Computed values

## wurtzite AlAs [P63mc], (10-10) surface, 6.9 Å film
DFT (PBE) results
computed bandgap: 1.6 eV
expt.: bulk AlAs (zinc blende, F-43m): band gap 2.2 eV (300 K)

## Cu3Sn [P63/mmc], (0001) surface, 4.2 Å film
DFT (r2SCAN) results
computed bandgap: 0.0 eV
expt.: bulk Cu3Sn (Cmcm): band gap 0 eV (metallic, no gap)

## Mg3ZnSi2O8 [P-3m1]
HSE06@PBE results
computed bandgap: 6.0 eV

## ordered In4Se2.75S0.25 [Pm, #6]
DFT-LDA results
computed bandgap: 0.0 eV

## SiO2 [P6322]
hybrid DFT (HSE06) results
computed bandgap: 7.2 eV
expt.: SiO2 (phase not stated): band gap 9.0 eV (300 K)

## Hf3S2Se2Te2 [C2/m, #12], 2D sheet, 2L
DFT (r2SCAN) results
computed bandgap: 0.0 eV

## TiTaCo2Si2 [Pmn21, #31]
DFT (PBE) results
computed bandgap: 0.0 eV

## Pb3S2Se [P-3m1]
HSE03 results
computed bandgap: 0.6 eV

## (11-20) Sn2CGe surface [P3m1, #156], 7.9 Å thick film
DFT (PBEsol) results
computed bandgap: 0.3 eV

## (0001) beta-Ge3N4 surface, 4.6 Å thick film
HSE06@PBE results
computed bandgap: 1.5 eV

## PAsO4 [Pnma]
HSE06@PBE results
computed bandgap: 6.5 eV

## (101) KAlTe2 surface [I4/mcm, #140], 5.3 Å thick film
DFT-LDA results
computed bandgap: 2.1 eV